an optimally tuned hybrid with spin-orbit coupling gives MgZn3O4 (Cm) a calculated band gap of 4.17 eV. In the lab, Mg0.25Zn0.75O (alloy, wurtzite, P63mc) shows a band gap of 3.8 eV (film, 300 K, optical absorption).